Computed values

r2SCAN+D4 gives NbO2Cl (P21/m) a volume of 16 Å³ per atom. DFT-r2SCAN predicts that tetragonal P₂Ru₂Y (I4/mmm) has a volume of 16 Å³ per atom. DFT-r2SCAN predicts that orthorhombic F₄HgPb (Fddd) has a volume of 16 Å³ per atom. r2SCAN+rVV10 predicts that ZnBeTe2 (P-4m2) has a volume of 25 Å³ per atom. r2SCAN+rVV10 gives trigonal cesium hexaiodohafnate (P3̄m1) a volume of 43 Å³ per atom. When Cs2HfI6 (Fm-3m) is measured, the volume is 43.46 Å³/atom (diffraction). r2SCAN+rVV10 gives hexagonal Ba₃Po₂ScSe₃ (P6₃/mcm) a volume of 33 Å³ per atom. r2SCAN+rVV10 predicts that Al4GeAs2I2 (I-4m2) has a volume of 28 Å³ per atom. DFT-r2SCAN predicts that ThPd3 (Pm-3m) has a volume of 18 Å³ per atom. DFT-r2SCAN predicts that tetragonal Be₂N₂Sr (I4/mcm) has a volume of 12 Å³ per atom. Experiment gives Be2N2Sr (I4/mcm) a volume of 11.93 Å³/atom (diffraction). DFT-r2SCAN gives TiCuGe2 (I4/mmm) a volume of 15 Å³ per atom. DFT-r2SCAN predicts that monoclinic O₁₆Pt₇Te (C2/m) has a volume of 11 Å³ per atom. DFT-r2SCAN gives K2NiF4-type caesium tetrachlorocadmate (I4/mmm) a volume of 34 Å³ per atom. Measurements on it find a volume of 33.36 Å³/atom (diffraction).